With r²SCAN, we obtain for the (10-11) surface of SrCa4(PO4)3F (P63) a surface energy of 0.9 J/m2.
Calculations on Ag₂In₂Te₃S (C2, no. 5) with Boltzmann equation in r2SCAN+rVV10 yield a share of the lattice thermal conductivity that is tunnelling between modes at 300 K by the Boltzmann equation in r2SCAN of 11.11 %, a ratio of the best direction's lattice thermal conductivity to the worst's at 300 K by the Boltzmann equation in r2SCAN of 1.33, a lattice thermal conductivity in its worst direction at 300 K by the Boltzmann equation in r2SCAN of 0.66 W/(m K), a mean width of the phonons, as a share of their frequency, in r2SCAN with dispersion forces at 300 K of 5.8 % and a mean lattice thermal conductivity at 300 K by the Boltzmann equation in r2SCAN of 0.80 W/(m K).
With r2SCAN+rVV10, we obtain for GeSb₄Se₇ (P-3m1, no. 164) a theoretical least direct gap of 0.23 eV.
Calculations on BaSrMn2O6 (P63/mmc) with r2SCAN+U yield a shear modulus of 78 GPa and a Young's modulus of 196 GPa.
With r2SCAN+rVV10, we obtain for the (010) facet of mercury zinc selenide (Hg₂ZnSe₃) (Cc, no. 9) a surface energy of 0.4 J/m2.
With HSE06, we obtain for AlGeP (R3m, no. 160) a theoretical band gap of 1.2 eV.
Calculations on hafnium tantalum carbide (HfTaC₂) (R-3m, no. 166) with r²SCAN yield a density of 13.57 g/cm³, an energy above competing phases of -15 meV/atom and a states at Fermi level of 0.27 per eV per atom. Experimentally, Ta0.5Hf0.5C (alloy, rock salt, Fm-3m) has a density of 13.6 g/cm³ (X-ray diffraction).
With HSE06, we obtain for silver aluminum telluride (AgAl₅Te₈) (P-42m, no. 111) a theoretical least direct gap of 1.70 eV.
With r2SCAN+rVV10, we obtain for K₄(C₄H₄O₆)₂·H₂O (C2, no. 5) a density of 2.07 g/cm³, an energy above competing phases of 124 meV/atom and a cohesive energy of 4.75 eV/atom.
With r²SCAN, we obtain for Mg6SeS5 (C2/m) a shear modulus of 55 GPa and a Young's modulus of 134 GPa.
With r²SCAN, we obtain for yttrium scandium oxide (Y₃ScO₆) (Ia-3, no. 206) a lattice thermal conductivity in its best direction at 300 K by the Boltzmann equation in r2SCAN of 8.89 W/(m K).
With Meep, on r2SCAN+rVV10, we obtain for Cu₂SiTe₂Se (Imm2, no. 44) a wire-grid extinction ratio at 365 nm of 27.5 dB and a wire-grid transmittance at 365 nm of 66 %.
With r²SCAN, we obtain for the (0001) facet of sodium iron arsenide (NaFe₄As₂) (R-3m, no. 166) a surface energy of 0.5 J/m2.
Calculations on strontium aluminum germanide (SrAl₂Ge₂) (P-3m1, no. 164) with r2SCAN, from the Fermi surface yield a mean plasma frequency of 0.81 eV.
Calculations on the (10-10) surface of Mn6Si2B (P-62m) with r²SCAN yield a work function of 4.1 eV.
With AMSET without the carriers' screening of phonons (r2SCAN's bands fitted to HSE06's, with spin-orbit coupling), we obtain for beryllium indium oxide (BeIn₂O₄) (Pnma, no. 62) a share of polar phonons in the pure crystal's scattering of electrons at 900 K of 99 %, a ratio of the best axis's peak power factor with electrons at 900 K by AMSET to the worst axis's at that doping of 1.2, a peak power factor with electrons at 900 K by AMSET along the best axis of 2.9 μW/(cm K²), a conductivity with 10¹⁹ electrons per cm³ at 900 K by AMSET of 21 S/cm and a mobility with 10¹⁹ electrons per cm³ at 900 K by AMSET of 13 cm²/(V s).
With r2SCAN+rVV10, we obtain for ordered MoTe₀.₅Se₁.₅ (P3m1, no. 156) a density of 7.06 g/cm³, an energy above competing phases of 21 meV/atom and a cohesive energy of 4.39 eV/atom.
Calculations on magnesium cadmium zinc selenide (MgCdZn₂Se₄) (I-42m, no. 121) with HSE06 yield a theoretical least direct gap of 2.35 eV, a density of 4.78 g/cm³ and an energy above competing phases of 15 meV/atom.
Calculations on In₂Te₂S (Cc, no. 9) (temperature: 600, bands: hse06, carriers: holes, doping: 19) with AMSET without the carriers' screening of phonons (r2SCAN's bands fitted to HSE06's, with spin-orbit coupling) yield a Seebeck coefficient with 10¹⁹ holes per cm³ at 600 K by AMSET of 388 μV/K, a peak power factor with holes at 600 K by AMSET of 6.3 μW/(cm K²), a peak power factor with holes at 600 K by AMSET along the best axis of 7.3 μW/(cm K²), a ratio of the best axis's peak power factor with holes at 600 K by AMSET to the worst axis's at that doping of 1.3 and a peak figure of merit with holes at 600 K for an assumed lattice of 0.29.
Calculations on Ruddlesden–Popper Sr₃Ti₂O₇ (I4/mmm, no. 139) with r²SCAN yield a static dielectric constant of 131. Experiment gives Sr3Ti2O7 (I4/mmm) a static permittivity of 57.9 (Ruddlesden-Popper n=2, ceramic, 300 K, dielectric measurement).
Calculations on hafnium tantalum carbide (HfTa₃C₂) (P-3m1, no. 164) with r2SCAN, at 300 K with vibrations yield a volume at 300 K with vibrations by r2SCAN of 14.45 Å³ per atom.
With Meep, on r2SCAN+rVV10, we obtain for Y₃Te₂S (P-3m1, no. 164) a wire-grid extinction ratio at 193 nm of 24.8 dB and a wire-grid transmittance at 193 nm of 29 %.
Calculations on CaFe2O4-type CaV₂O₄ with r²SCAN yield a theoretical band gap of 0.6 eV. In the lab, it shows an optical gap of 0.07 eV (calcium ferrite type, polycrystal, optical conductivity).
With r2SCAN+rVV10, we obtain for GaC₃NH₁₂ (40-41) (R3m, no. 160) a surface energy of 0.1 J/m2.
With r²SCAN, we obtain for hafnium gallium nitride (Hf₃Ga₂N) (P4₁32, no. 213) a density of 12.06 g/cm³, an energy above competing phases of 141 meV/atom, a cohesive energy of 5.83 eV/atom and a states at Fermi level of 0.56 per eV per atom.
With r²SCAN, we obtain for V₆Cr₅Al intermetallic (Immm, no. 71) a largest atomic moment of 1.58 μB, a magnetisation of 0.08 T and a size of the spin polarisation at Fermi level of 51 %.
Calculations on tungsten boride (W₂B) (I4/mcm, no. 140) with r²SCAN yield a width of the hyperbolic range of photon energy of 0.00 eV, a chroma C* of 1, a lightness L* of 75.4, a redness a* of 0.00, a yellowness b* of -1 and a least plasma energy over polarisations of 5.85 eV.
With r²SCAN, we obtain for Ca₂Si₃O₈ (C2/m, no. 12) a density of 3.60 g/cm³, an energy above competing phases of 159 meV/atom and a cohesive energy of 6.20 eV/atom.
With r²SCAN, we obtain for LuTiSbO₆ (P312, no. 149) a volume of 12 Å³/atom.
Calculations on YGa₃ intermetallic (Pm-3m, no. 221) with r²SCAN yield a density of 6.46 g/cm³, an energy above competing phases of 53 meV/atom, a cohesive energy of 3.70 eV/atom and a states at Fermi level of 0.43 per eV per atom.
With r²SCAN, we obtain for ordered Ga₀.₂₅Al₀.₇₅P (P-43m, no. 215) a density of 2.78 g/cm³, an energy above competing phases of 3 meV/atom and a cohesive energy of 4.08 eV/atom.
Calculations on aluminum chromium tungsten oxide (AlCrW₂O₈) (P2/c, no. 13) with r2SCAN+U yield a net magnetic moment of 0.0 μB/atom.